In the lab, Si3N4 (P63/m) shows a formation enthalpy of -828 kJ/mol (powder, 298.15 K, fluorine combustion calorimetry). DFT (PBEsol) predicts that β-Si3N4 (remark: doubtful: it includes the strain energy of another functional's geometry) has a formation energy of -1.26 eV per atom.
DFT (PBE) gives Ti2Pd3(001) [Cmcm] (6.8 Å thick) (remark: doubtful: it includes the strain energy of another functional's geometry) a surface energy of 1.61 J/m².